Calculated properties

Cs3CeF6 (cesium cerium fluoride) [Fm-3m] | DFT-r2SCAN | maximum local spin moment 0.929 μ_B
ordered Ga0.5Al0.5Te, two-dimensional structure, ε_biax = +0.8% in plane | DFT-PBEsol (remark: doubtful) | valence band maximum below the vacuum level 5.51 eV
WS2, sheet | PET-OMAD-S (machine-learned potential) | softest optical mode frequency at q = 0 (negative if unstable) 276.1 cm-1
ZrSnS4 (zirconium tin sulfide), two-dimensional structure | DFT-PBE | valence band maximum below the vacuum level 6.47 eV
titania-II | MACE-MPA-0 (machine-learned potential) | mean atomic volume 10.6 Å³ per atom; vs observed: TiO2 (P42/mnm): volume = 10.38 Å³/atom (diffraction)
GaInAsSb [Pmm2] | PET-MAD-S 1.6 (machine-learned potential) | mean atomic volume 28.6 Å³ per atom
BiSbTe3 [Immm] | DFT (LDA) | DOS near EF (about ±0.2 eV) 0.653 states/eV per atom
ordered Hf0.5Ti0.5NbC2 [C2/m], -1% equibiaxial strain in (100) | DFT-PBEsol | mean atomic volume 10.9 Å³ per atom
RhIrO4 (rhodium iridium oxide) [Cmmm], at 4 GPa | DFT-PBEsol | mean atomic volume 10.2 Å³ per atom
WC [R3m] | rev-vdW-DF2 | mean atomic volume 10.5 Å³ per atom; vs observed: WC (P-6m2): volume = 10.38 Å³/atom (diffraction)
Sr2TiRuO6 (strontium titanium ruthenium oxide) [P4/mmm], +0.8% equibiaxial strain in (001) | DFT-r2SCAN | computed energy gap 0.00 eV
ordered Ge1.5Si1.5N4 [C2], +2.4% equibiaxial strain in (010) | DFT-PBE | cell length a 9.657 Å | length of lattice vector b 6.524 Å | unit-cell parameter c 6.779 Å | density 4.510 g/cm3 | mean nearest-neighbour (NN) spacing 1.785 Å | distance from germanium to the closest atom in its first coordination shell 1.857 Å
SnSrTi2O6 (tin strontium titanium oxide) [Amm2] | DFT-PBE | formation energy from the elements -2.70 eV atom⁻¹
PbSiCSn [Cm] | PET-MAD-S 1.6 (machine-learned potential) | mean atomic volume 21.2 Å³ per atom
MgGeZn2O4 [Pm] | DFT-PBEsol | mean atomic volume 12.7 Å³ per atom
rock-salt strontium sulphide | GW (G0W0 from LDA) | computed Eg (direct) 4.639 eV; vs observed: smallest direct gap = 4.83 eV (NaCl structure, 2 K, at X)
NaHgAsS3 [Cc] | PET-MAD-S 1.6 (machine-learned potential) | Hill shear modulus 12.73 GPa | Hill Young's modulus EH 32.65 GPa | Poisson's ratio (Voigt–Reuss–Hill average) 0.282 | polycrystalline P-wave velocity 3.018 km s⁻¹ | shear sound speed (polycrystalline) 1.663 km s⁻¹ | Debye temperature from elastic constants 192.1 K
B2 cobalt monoaluminide | DFT-PBEsol | DOS near EF (about ±0.2 eV) 0.408 states/eV per atom | Hill shear modulus 117.2 GPa | Hill Young's modulus EH 292.7 GPa | C11 299.8 GPa | C12 141.8 GPa | C44 152.6 GPa; vs observed: Young's modulus = 300 GPa (B2, 250 K)
Mg2SSe [R3m] | DFT-HSE06 (remark: doubtful: it includes the strain energy of another functional's geometry) | energy relative to the P-4m2 ordering 2.314 meV per atom
K2AgMnF6 (potassium silver manganese fluoride) [Fm-3m], cell parameters taken from Rb2AgMnF6 | DFT-PBEsol | magnetic moment 0.40 Bohr magnetons per atom
NiCuAl intermetallic [F-43m] | PET-OMat-S (machine-learned potential) | softest optical mode frequency at q = 0 (negative if unstable) 200.8 cm-1
SrCr4O9 [Pmmn] | PBE+U | computed lowest unoccupied minus highest occupied band energy on the Brillouin-zone sampling grid (can exceed the band gap, 0 if smaller than 0.1 eV) 0.55 eV
Zr3Si3N8 [R-3m] | WC | hole effective mass (harmonic mean over directions) 0.626 m₀
L12 PdFe3 | DFT-PBE | mean atomic volume 13.1 Å³ per atom; vs observed: volume = 13.91 Å³/atom (diffraction)
HfTaNb2N4 (hafnium tantalum niobium nitride) [R-3m] | DFT-PBEsol | density 11.66 g/cm3 | mean nearest-neighbour (NN) spacing 2.194 Å | cell length a 3.117 Å | unit-cell parameter c 30.54 Å | mean bond length between the Hf site and its 6 nearest neighbours 2.206 Å
HfNb3WC5 (hafnium niobium tungsten carbide) [R3m], biaxially strained by +1% in the (0001) plane, cell otherwise fixed | DFT-PBEsol | DOS near EF (about ±0.2 eV) 0.310 states/eV per atom | energy relative to the unstrained structure 4.964 meV per atom | mean in-plane stress σ∥ (positive = tensile) 7.154 GPa
CaPb2 [P63/mmc] | SevenNet-l3i5 (machine-learned potential) (remark: doubtful: it relaxed to a cell whose proportions differ from the given one's by over 8%) | C11 44.90 GPa | C12 44.54 GPa | C13 30.31 GPa | C33 31.12 GPa | C44 6.69 GPa | highest Gamma-point phonon wavenumber of the calculated cell 107.7 cm-1
β-cristobalite silicon dioxide [Fd-3m] | WC | computed Eg (direct) 5.652 eV; vs observed: SiO2 (P42/mnm): optical gap = 8.75 eV (single crystal, 290 K, optical absorption threshold)
Cr2F3Cl3, two-dimensional structure, +2.4% in-plane uniaxial strain perpendicular to the shortest lattice vector, other dimensions fixed | DFT-PBEsol | magnetic moment 0.75 Bohr magnetons per atom
RuPtInSb (ruthenium platinum indium antimonide) [Cm], +2.4% equibiaxial strain in (001) | DFT-r2SCAN | longest center-to-vertex distance in the In coordination polyhedron 2.807 Å | relative change in the (001) interplanar spacing -1.655 %
dicalcium stannate [Pbam], ε_[001] = -1%, uniaxial | DFT-r2SCAN | computed energy gap 3.59 eV; vs observed: unstrained Ca2SnO4 (Pbam): band gap = 5.05 eV
cubic cesium lead trichloride [Pm-3m] | DFT-PBEsol | mean atomic volume 35.5 Å³ per atom; vs observed: volume = 35.22 Å³/atom (diffraction)